Computed values

We ran PBE on ScTaO4 [P21/c] (biaxially strained by -1.2% in the (001) plane) and found that its longest Sc bond length in the first coordination shell is 2.211 Å and its (001) out-of-plane strain is 1.131 %.
We ran PBE+D3(BJ) on Hf2S3Se [P3m1] (-3% biaxial strain in the (0001) plane) and found that its lattice constant a is 3.524 Å, its c-axis length is 11.79 Å, its crystallographic density Dx is 6.973 g cm⁻³, its average distance from each atom to its closest neighbor is 2.540 Å, its minimum first-shell distance around S is 2.511 Å and its longest S bond length in the first coordination shell is 2.526 Å.
When Sr2TiRuO6 [I4/m] (uniaxial [001] strain of +3%) is calculated with r²SCAN, the net spin moment is 0.20 Bohr magnetons per atom.
We ran r²SCAN on BeZn3Se4 [R3m] and found that its electron effective mass m* is 0.15 mₑ.
We ran r²SCAN on Ga2Al2PAs3 [Cm] (uniaxial [100] strain of -2%) and found that its mh* (harmonic average over directions) is 0.234 mₑ, its strain energy per atom is 3.918 meV atom⁻¹ and its stress along the uniaxial loading direction (positive for tension) is -2.825 GPa.
When wurtzite LiI is calculated with GW (G₀W₀@PBE), the calculated VBM–CBM gap is 6.25 eV. Experimentally, LiI (P63mc) has an optical gap of 6.12 eV (film, exciton spectrum).
When AlTaO4 [P-4m2] is calculated with PBEsol (remark: doubtful), the electron effective mass m* is 0.80 mₑ.
We ran GFN1-xTB (tight binding) on CuPt-ordered Ga2PAs [R3m] (+1.5% uniaxial strain along [11-20], other dimensions held) and found that its strain energy per atom is 1.679 meV atom⁻¹ and its stress along the uniaxial loading direction (positive for tension) is 1.579 GPa.
When La2WO6 [P212121] (uniaxial [010] strain of -1%) is calculated with PBEsol, the volume per atom is 14.5 Å3/atom. In experiments on unstrained La2WO6 (Pmn21), the volume is 15.04 Å³/atom (298 K, diffraction).
We ran PBEsol on BiCl3 [Pm-3m] (biaxially strained by -1% in the (001) plane) (remark: doubtful; without LO-TO splitting) and found that its ω_max(Γ) is 118 cm⁻¹.
When CoAg2 [P-3m1] is calculated with SevenNet-0 (machine-learned potential) (remark: not the ground state), the E_form is 0.32 eV atom⁻¹.
We ran PET-OMat-S (machine-learned potential) on Fe7O8 [R-3m] (uniaxial [0001] strain of -3%) (remark: doubtful) and found that its strain energy per atom is 3.959 meV atom⁻¹ and its stress along the uniaxial loading direction (positive for tension) is -4.056 GPa.
We ran r²SCAN on K2HfF6 [Fm-3m] (remark: doubtful) and found that its volume per atom is 16.8 Å3/atom.
We ran PBE on wurtzite ZnTe [P63mc] (-0.5% biaxial strain in the (0001) plane) and found that its strain energy per atom is 0.526 meV atom⁻¹ and its direction-averaged in-plane stress σip (positive for tension) is -0.487 GPa.
When CdPbSe2 [P-4m2] is calculated with HSE06@PBE, the calculated minimum vertical band gap is 1.615 eV.
We ran r²SCAN on L12-ordered Fe3Pt and found that its net spin moment is 2.34 Bohr magnetons per atom. In experiments on Fe3Pt (Pm-3m), the saturation moment per atom is 2.24 μB (Cu3Au type, 0 K, ordered state).